Within WC, YbMn2Sb2 (P-3m1) (-1% biaxial strain in the (0001) plane) (remark: doubtful: the average over energy may be far from the value at the Fermi level itself, and can even change the other way) is found to have a density of states within about 0.2 eV of the Fermi energy of 0.945 states/eV per atom.
Pb2HfRuO6 (I4mm) was studied in DFT-PBEsol, where its theoretical density equals 10.11 g cm⁻³, its mean nearest-neighbour (NN) spacing equals 2.113 Å, its lattice parameter a equals 5.684 Å, its c lattice constant equals 8.030 Å and its average distance from the Ru site to its 6 nearest neighbors equals 1.967 Å.
cubic boron nitride (uniaxially strained by -1.2% along [110]) was studied in DFT-PBEsol, where its orientationally averaged electronic relative permittivity εr,∞ equals 4.629. In the lab, unstrained BN (cubic, F-43m) shows an electronic permittivity of 4.5 (300 K).
Within DFT-PBEsol, ilmenite NaBiO3 (R-3) (+1.8% shear strain between [11-20] and [1-100]) is found to have a mean nearest-neighbour (NN) spacing of 2.157 Å, a minimum first-shell distance around Bi of 2.106 Å and a maximum first-shell Bi–neighbour separation r_max of 2.166 Å.
Within DFT (LDA), Zr2TiGeO8 (Cm) (biaxial ε∥ = +3%, (100) plane) (remark: doubtful) is found to have a hole effective mass mh* harmonically averaged over directions of 5.234 mₑ.
Within PBE+D3(BJ), SbSe3 (P4/mmm) is found to have a density of states within about 0.2 eV of the Fermi energy of 0.562 states/eV per atom.
Within DFT-PBE, LiBiHf2O6 (I-42m) is found to have a conduction-band effective mass of 0.47 mₑ.
Within DFT-r2SCAN, tin carbide (P63mc) is found to have a computed min. direct gap of 1.102 eV.
TaWMo2P4 (Amm2) (biaxial ε∥ = -1%, (001) plane) was studied in PET-OMat-S (machine-learned potential), where its strain energy per atom equals 4.102 meV per atom and its mean in-plane normal stress in the tension-positive convention equals -4.545 GPa.
NaLiMg2F6 (Amm2) (10 GPa) was studied in HSE06@PBE, where its computed min. direct gap equals 10.18 eV.
A 2D sheet of cadmium iodide (+1.5% in-plane biaxial strain) was studied in DFT-PBEsol (remark: without LO-TO splitting), where its highest-frequency Γ mode without LO–TO splitting equals 141 1/cm.
Within HSE06@PBE, α-magnesium hydride (P42/mnm) is found to have a computed Eg of 4.8 eV.
zinc-blende boron phosphide was studied in GLLB-SC, where its hole effective mass mh* harmonically averaged over directions equals 0.282 mₑ.
Within DFT-PBEsol, FeCoB2 (P21/m) is found to have a formation energy from the elements of -0.4 eV atom⁻¹.
theta-TaN (P-6m2) (+1% biaxial strain in the (0001) plane) was studied in DFT-PBE, where its density of states within about 0.2 eV of the Fermi energy equals 0.035 states/eV per atom, its strain energy per atom equals 4.838 meV per atom and its mean in-plane normal stress in the tension-positive convention equals 7.542 GPa.
Within DFT-PBE, a 2D sheet of ordered In0.5Ga0.5S (ε = +1% along the shortest lattice translation, zero transverse strain) is found to have a conduction-band effective mass of 0.24 mₑ.
zirconium ditelluride (P-3m1) (+3% biaxial strain in (0001), no Poisson relaxation) was studied in PBE+D3(BJ) (remark: without LO-TO splitting), where its highest-frequency Γ mode without LO–TO splitting equals 210 1/cm.
Within rSCAN, Sr2ScNbO6 (P4/mmm) is found to have a formation energy from the elements of -3.3 eV atom⁻¹.
Bi2Sb2Se3Te3 (Pm) (biaxial ε∥ = -1%, (001) plane) was studied in PBE+D3(BJ), where its strain energy per atom equals 1.374 meV per atom and its mean in-plane normal stress in the tension-positive convention equals -0.731 GPa.
InGaAlP3 (P3m1) (biaxial ε∥ = +0.75%, (11-20) plane) was studied in GFN1-xTB (tight binding), where its atomic volume equals 23 Å^3/atom.
InBNSb (R3m) was studied in DFT-PBEsol, where its theoretical density equals 6.331 g cm⁻³, its mean nearest-neighbour (NN) spacing equals 1.887 Å, its lattice parameter a equals 3.622 Å, its c lattice constant equals 18.11 Å and its average distance from the Sb site to its 3 nearest neighbors equals 2.291 Å.
Within SevenNet-0 (machine-learned potential), AgLaF4 (P-6m2) is found to have an atomic volume of 14 Å^3/atom.
Within DFT-PBEsol, B1 strontium sulfide is found to have a computed Eg of 2.3 eV. Experimentally, it has a band gap of 4.1 eV.
Within DFT-PBE, Mg3N2O8 (P21/c) is found to have an average distance from the N site to its 4 nearest neighbors of 1.388 Å.